ordered Cd₀.₇₅Hg₀.₂₅S₀.₂₅Te₀.₇₅ (R3m) was studied in r²SCAN, where its density equals 6.047 g/cm^3, its mean NN distance equals 2.728 Å, its unit cell dimension a equals 4.523 Å, its cell parameter along the c axis equals 44.30 Å and its average of the 4 shortest interatomic distances from the Hg site equals 2.816 Å.
LaYPd₂ (P4/mmm) was studied in r²SCAN, where its density equals 7.937 g/cm^3, its mean NN distance equals 3.059 Å, its unit cell dimension a equals 3.576 Å, its cell parameter along the c axis equals 7.207 Å and its average of the 13 shortest interatomic distances from the Pd site equals 3.264 Å.
Within r²SCAN, HfV2Pd2 (Cmcm) is found to have a density of 10.54 g/cm^3, a mean NN distance of 2.641 Å, a unit cell dimension a of 4.430 Å, a cell parameter along the b axis of 15.82 Å, a cell parameter along the c axis of 4.437 Å and an average distance d_avg from V to the 8 nearest atoms of 2.698 Å.
Within r²SCAN, SrOs₂O₆ (P-31m) is found to have a density of 7.494 g/cm^3, a mean NN distance of 2.012 Å, a unit cell dimension a of 5.308 Å, a cell parameter along the c axis of 5.122 Å and an average of the 6 shortest interatomic distances from the Os site of 1.946 Å.
Hf₂PdPt₅ (I4/mmm) was studied in r²SCAN, where its density equals 18.64 g/cm^3, its mean NN distance equals 2.828 Å, its unit cell dimension a equals 5.667 Å, its cell parameter along the c axis equals 7.984 Å, its average distance d_avg from Pd to the 12 nearest atoms equals 2.830 Å and its average distance d_avg from Pt to the 12 nearest atoms equals 2.830 Å.
As measured, CuInSnS4 (cubic, Fd-3m) has a density of 4.906 g/cm³ (calculated from X-ray cell). As measured, CuInSnS4 (I-4) has a = 5.511, c = 11.13 Å (nanostructure, powder XRD). Within r²SCAN, CuInSnS₄ (I-4) is found to have a density of 4.247 g/cm^3, a mean NN distance of 2.350 Å, a unit cell dimension a of 5.535 Å, a cell parameter along the c axis of 10.86 Å and an average of the 4 shortest interatomic distances from the Sn site of 2.425 Å.
fluorite-type PtGa₂ (+2% [001] uniaxial strain) was studied in r²SCAN, where its density equals 10.62 g/cm^3, its mean NN distance equals 2.571 Å, its minimum first-shell coordination distance d_min of Pt equals 2.571 Å, its first-shell Pt bond distance (max.) equals 2.571 Å and its strain averaged over the two transverse directions equals -0.906 %.
Within r²SCAN, Ge₂N₂O (I4/mmm) is found to have a density of 4.774 g/cm^3, a mean NN distance of 1.829 Å, a unit cell dimension a of 3.664 Å, a cell parameter along the c axis of 9.807 Å and an average of the 5 shortest interatomic distances from the Ge site of 1.921 Å.
ordered W₀.₅Mo₀.₅Pt (P4/mmm) was studied in r²SCAN, where its density equals 18.28 g/cm^3, its mean NN distance equals 2.713 Å, its unit cell dimension a equals 3.837 Å, its cell parameter along the c axis equals 4.133 Å and its minimum W–neighbor distance d_min equals 2.713 Å.
Mg4NiCu (I422) was studied in r²SCAN, where its density equals 3.521 g/cm^3, its mean NN distance equals 2.649 Å, its unit cell dimension a equals 6.316 Å, its cell parameter along the c axis equals 5.189 Å and its average of the 10 shortest interatomic distances from the Ni site equals 2.660 Å.
Ga2AsSb (Pmm2) was studied in r²SCAN, where its density equals 5.431 g/cm^3, its mean NN distance equals 2.515 Å, its unit cell dimension a equals 4.179 Å, its cell parameter along the b axis equals 12.57 Å, its cell parameter along the c axis equals 5.870 Å and its average of the 4 shortest interatomic distances from the Ga site equals 2.558 Å.
Within r²SCAN, Nb₂NiRh₃Al₆ (I4mm) is found to have a density of 6.998 g/cm^3, a mean NN distance of 2.593 Å, a unit cell dimension a of 4.145 Å, a cell parameter along the c axis of 19.76 Å, an average distance d_avg from Ni to the 8 nearest atoms of 2.536 Å and an average distance d_avg from Rh to the 8 nearest atoms of 2.555 Å.
ordered Zr₀.₅Ti₀.₅B₂ (P6/mmm) (m/n superlattice, m = 2, n = 2) was studied in r²SCAN, where its density equals 5.372 g/cm^3, its mean NN distance equals 2.012 Å, its unit cell dimension a equals 3.096 Å, its cell parameter along the c axis equals 13.58 Å, its average distance d_avg from Ti to the 12 nearest atoms equals 2.392 Å and its average distance d_avg from Zr to the 12 nearest atoms equals 2.540 Å.
Within r²SCAN, BaSr₄N₂S₂ (C2/m) is found to have a density of 4.093 g/cm^3, a mean NN distance of 2.665 Å, a unit cell dimension a of 13.95 Å, a cell parameter along the b axis of 5.034 Å, a conventional-cell β of 125.2 ° and an average distance d_avg from Sr to the 3 nearest atoms of 2.693 Å.
Experimentally, unstrained Cu3AsS4 (enargite, Pmn21) has a density of 4.37 g/cm³. Cu₃AsS₄ (P-43m) (+2% [110] uniaxial strain) was studied in r²SCAN, where its density equals 4.464 g/cm^3, its mean NN distance equals 2.276 Å, its minimum first-shell coordination distance d_min of As equals 2.295 Å, its first-shell As bond distance (max.) equals 2.316 Å and its strain averaged over the two transverse directions equals -0.629 %.
PtIr₂ (P-3m1) was studied in r²SCAN, where its density equals 22.02 g/cm^3, its mean NN distance equals 2.691 Å, its unit cell dimension a equals 2.742 Å, its cell parameter along the c axis equals 6.710 Å and its average of the 12 shortest interatomic distances from the Ir site equals 2.732 Å.
Within r²SCAN, BiSb₃Nb₄O₁₆ (P1) is found to have a density of 5.946 g/cm^3, a mean NN distance of 1.928 Å, a unit cell dimension a of 5.541 Å, a cell parameter along the b axis of 7.653 Å, a cell parameter along the c axis of 8.130 Å and an average distance d_avg from Bi to the 6 nearest atoms of 2.417 Å.
Within r²SCAN+D3(BJ), ordered AuPSe₁.₅S₀.₅ (Cm) is found to have a density of 6.328 g/cm^3, a mean NN distance of 2.210 Å, a unit cell dimension a of 10.78 Å, a cell parameter along the b axis of 6.707 Å, a cell parameter along the c axis of 6.178 Å and a conventional-cell β of 121.6 °.
Measurements on unstrained NiSi (Pnma) find a density of 5.99 g/cm³. B20 NiSi (P213) (+1.2% uniaxial strain along [001]) was studied in r²SCAN, where its density equals 6.465 g/cm^3, its mean NN distance equals 2.336 Å, its minimum first-shell coordination distance d_min of Ni equals 2.336 Å, its first-shell Ni bond distance (max.) equals 2.431 Å and its strain averaged over the two transverse directions equals -0.512 %.
AgInSnO4 (I-4) was studied in r²SCAN, where its density equals 5.285 g/cm^3, its mean NN distance equals 2.029 Å, its unit cell dimension a equals 5.466 Å, its cell parameter along the c axis equals 8.527 Å and its average of the 4 shortest interatomic distances from the In site equals 2.052 Å.
K₄Pd₂SO₅ (Cm) was studied in HSE06, where its density equals 4.272 g/cm^3, its mean NN distance equals 2.236 Å, its unit cell dimension a equals 5.769 Å, its cell parameter along the b axis equals 10.29 Å, its cell parameter along the c axis equals 6.945 Å and its conventional-cell β equals 114.8 °.
Within r²SCAN, ordered Mo₂Si₀.₇₅Ge₀.₂₅ (P422) is found to have a density of 8.742 g/cm^3, a mean NN distance of 2.521 Å, a unit cell dimension a of 5.957 Å, a cell parameter along the c axis of 4.949 Å, an average distance d_avg from Si to the 10 nearest atoms of 2.543 Å and an average distance d_avg from Ge to the 10 nearest atoms of 2.569 Å.
Within r²SCAN, Ti₃Ni₃GeSi₂ (P-62m) is found to have a density of 6.253 g/cm^3, a mean NN distance of 2.413 Å, a unit cell dimension a of 6.093 Å, a cell parameter along the c axis of 3.704 Å and an average of the 12 shortest interatomic distances from the Ni site of 2.660 Å.
Within r²SCAN, K₂SnH₆ (P-3m1) is found to have a density of 2.615 g/cm^3, a mean NN distance of 2.089 Å, a unit cell dimension a of 5.692 Å, a cell parameter along the c axis of 4.592 Å and an average of the 6 shortest interatomic distances from the Sn site of 1.870 Å.
PdTl₂Br₆ (Fm-3m) was studied in r²SCAN (remark: doubtful: two programs disagree under PBEsol), where its density equals 6.036 g/cm^3.
ordered SrAl₃.₅Ga₀.₅S₇ (P1) was studied in HSE06, where its density equals 2.494 g/cm^3, its mean NN distance equals 2.292 Å, its unit cell dimension a equals 6.819 Å, its cell parameter along the b axis equals 9.872 Å, its cell parameter along the c axis equals 9.881 Å and its average distance d_avg from Ga to the 4 nearest atoms equals 2.288 Å.
Within r²SCAN, Ba3MgN (Pm-3m) is found to have a density of 4.090 g/cm^3, a mean NN distance of 3.073 Å, a unit cell dimension a of 5.675 Å and an average of the 2 shortest interatomic distances from the Ba site of 2.838 Å.
Within r²SCAN, Na4Ta3NbO12 (Im-3m) is found to have a density of 6.217 g/cm^3, a mean NN distance of 2.136 Å, a unit cell dimension a of 7.891 Å and an average of the 12 shortest interatomic distances from the Na site of 2.790 Å.
Within PBEsol, WIrCuAl₃ (P2/m) is found to have a density of 8.478 g/cm^3, a mean NN distance of 2.607 Å, a unit cell dimension a of 5.229 Å, a cell parameter along the b axis of 4.290 Å, a cell parameter along the c axis of 5.231 Å and a conventional-cell β of 119.7 °.
ZrAuRh (I4mm) was studied in PBEsol, where its density equals 12.62 g/cm^3, its mean NN distance equals 2.776 Å, its unit cell dimension a equals 3.420 Å, its cell parameter along the c axis equals 8.802 Å and its average of the 10 shortest interatomic distances from the Rh site equals 2.844 Å.
Co4Al4SiGe3 (I4mm) was studied in r²SCAN, where its density equals 5.891 g/cm^3, its mean NN distance equals 2.413 Å, its unit cell dimension a equals 5.515 Å, its cell parameter along the c axis equals 10.93 Å, its average distance d_avg from Ge to the 10 nearest atoms equals 2.627 Å and its average distance d_avg from Si to the 10 nearest atoms equals 2.583 Å.
Within r²SCAN, Fe₆MnPdB₄ (Amm2) is found to have a density of 7.749 g/cm^3, a mean NN distance of 2.115 Å, a unit cell dimension a of 4.314 Å, a cell parameter along the b axis of 7.302 Å, a cell parameter along the c axis of 7.342 Å and an average distance d_avg from Mn to the 15 nearest atoms of 2.519 Å.